Calculated properties

Formula, Space group, Case, observed, Theory, Remark, Atomic volume [Å³/atom]
PbSe, #216, -, "PbSe (Fm-3m): volume = 28.67 Å³/atom (298 K, diffraction)", N12-SX, -, 40.2
At6Cs4KNa, #12, -, -, LDA, -, 49.4
CGa2Mo2, #194, -, -, PBEsol, -, 14.2
Au5Y, #123, -, -, PBEsol, -, 18.8
MgCu2GeTeSe3, Cm, -, -, r²SCAN-L, -, 24.1
Mg2MoO8Sc2W, #12, [010] axis strained uniaxially by -1.5%, -, HSE06, not the ground state, 11.6
SiSn3, #51, -, -, SevenNet-l3i5 (machine-learned potential), -, 31.6
V3Mo5, P4/mmm, -, -, SG4, -, 14.4
Hg4NiRh, #139, -, -, HSE06, -, 20.6
AgBaCd2Si, #107, -, -, LDA, -, 23.1
O12WY6, #148, -, volume = 13.45 Å³/atom (diffraction), PET-MAD-S 1.6 (machine-learned potential), -, 13.5
Si2Sn, #141, ε_biax = +0.8% in the (110) plane, -, PET-MAD-S 1.6 (machine-learned potential), -, 24.8
HgGaBr4, P-1, -, -, rVV10, -, 31.2
HfAg5, P4/mmm, -, -, PBEsol, -, 17.3
As3Ga2In2N, #8, -, -, HISS, -, 21.4
BaNb2O8Ti, #164, -, -, rev-vdW-DF2, -, 17.4
Cd2Pb2SSeTe2, #6, -, -, PBEsol, -, 27.0
C2La5SiSnY, #71, -, -, HSE06, -, 26.9
As2Li2MgZn, #115, -, -, SCAN, -, 18.2
CaNiRuGe2, I-4m2, -, -, r²SCAN+rVV10, -, 16.9
MoN4Nb3Ti4, #107, -, -, HSEsol, -, 12.1
MgNaO2Rb, #15, at 15 gigapascals, -, LDA, -, 12.9
AuO4P, #15, -, -, WC, -, 14.7
Ba2LuO5Y, #1, -, -, r2SCAN, -, 18.2
HfSe, I41md, -, -, r2SCAN, -, 19.4
CGeTi2 MAX phase, #194, ε_biax = +1.5% in the (10-10) plane, -, r²SCAN+D3(BJ)-ATM, -, 13.4
Ca5Se4Te, I4/m, -1% biaxial strain in the (001) plane, -, PBEsol, -, 26.0
Cu2S2SiTe, #44, at 12 gigapascals, -, PBEsol, -, 17.5
AlReSn, #107, -, -, HSE06, -, 16.2
BaSiSr, #62, -, -, r2SCAN, -, 36.2
B3 MgSe, -, ε_biax = -2.25% in the (110) plane, -, MS1, -, 25.9
AgIn, #2, -, -, r2SCAN, -, 21.3